With GGA-PBEsol, we obtain for a CsReN2F2(0 0 1) slab (C2/c) (6.1 Å film) a specific surface energy of 0.2 J m-2.
Calculations on a tantalum monophosphide(11-20) slab (P-6m2) (11.5 Å film) with GGA-PBEsol yield a mean nearest-neighbor separation of 2.488 Å, a film thickness (nucleus to nucleus) of 9.963 Å and a shortest nearest-neighbor distance of 2.448 Å.
Calculations on WSiC2 (P3m1) with optB86b-vdW (remark: doubtful: it includes the strain energy of another functional's geometry) yield an enthalpy of formation of 0.3 eV/atom.
When CuInSe2 (chalcopyrite, I-42d) is measured, the electron affinity is 4.6 eV (300 K). With GGA-PBEsol, we obtain for a chalcopyrite copper indium selenide(1 1 0) slab (4.1 Å film) an electron affinity (EA) of 4.0 eV.
Calculations on a sheet of Pt2PBr (R3m) (1 layer) with GGA-PBE (remark: doubtful) yield a valence band maximum below the vacuum level of 5.3 eV.
Calculations on a (100) film of manganese aluminum germanide (about 8 Å thick, with Hf for the outermost Mn) with r²SCAN yield a net magnetization of 0.4 μ_B/atom.
Calculations on GeSi5C5Sn (Cm) with GGA-PBEsol yield an a-axis length of 12.29 Å, a lattice constant b of 3.228 Å and a c-axis lattice parameter of 7.955 Å.
With WC, we obtain for a L10 NiZn(1 1 0) slab (11.5 Å film) (remark: doubtful: it includes the strain energy of another functional's geometry) a specific surface energy of 1.9 J m-2.
Measurements on ZnTe (F-43m) find an electron affinity of 3.5 eV (300 K). Calculations on a zinc telluride(1 1 0) slab (6.6 Å film) with WC yield an electron affinity (EA) of 3.5 eV.
Measurements on CrSiTe3 (R-3) find an ordered moment of 2.8 μB (rhombohedral van der Waals layered, single crystal, for Cr, 2 K, isothermal magnetization). Calculations on chromium silicon tritelluride (R-3) with LDA yield a max. atomic spin moment ms of 3.494 μB.
Calculations on the (100) surface of CaBe2Ge2 (P4/nmm) (7.9 Å film) with RPBE+D3 yield a computed Eg of 0.0 eV.
Calculations on In4AlAs2Sb3 (R3m) with GGA-PBE yield a lowest zone-center optical phonon frequency (negative if imaginary) of 25.93 1/cm.